First-principles data

Crystal, Space group, System, Theory, Remark, Result, measured
rhombohedral N, R-3c, external pressure of 0.5 GPa, HSE06+D3, "doubtful: the pseudopotential, basis or grid may have caused an error", cell length a 9.174 Å; crystallographic density Dx 1.215 g/cm3, N (solid) at ambient pressure: density = 1.03 g/cm³ (frozen solid)
simple cubic BaBiO3, -, external pressure of 8 GPa, DFT-PBEsol, -, DOS near EF (about ±0.2 eV) 0.151 states/eV per atom, -
cubic MnFe2Al, F-43m, -, SCAN, not the ground state, atomic volume 12 A^3/atom, -
tetragonal Nb2MnFeIr2Al2, P-4m2, +0.75% (001) biaxial strain, MACE-MPA-0 (machine-learned potential), -, strain energy 0.810 meV/atom; ⟨σ∥⟩ (tension positive) 1.208 GPa, -
trigonal Ti3TaAl2N2, P-3m1, -, DFT-r2SCAN, -, atomic volume 13 A^3/atom, -
monoclinic Cd6S2SeTe3, Cm, "(001) plane strained biaxially by +2%, remaining dimensions unchanged", mTASK, -, effective mass of electrons 0.16 m₀, -
hexagonal TlRbLa2O4, P-6m2, -, OFR2, -, calculated band-gap energy 2.3 eV, -
Ni3In, P63/mmc, -, DFT-r2SCAN, -, ΔHf -0.1 eV atom⁻¹, "formation enthalpy = -46.93 kJ/mol, or -0.1216 eV/atom (298.15 K, experimental value quoted from Schmid)"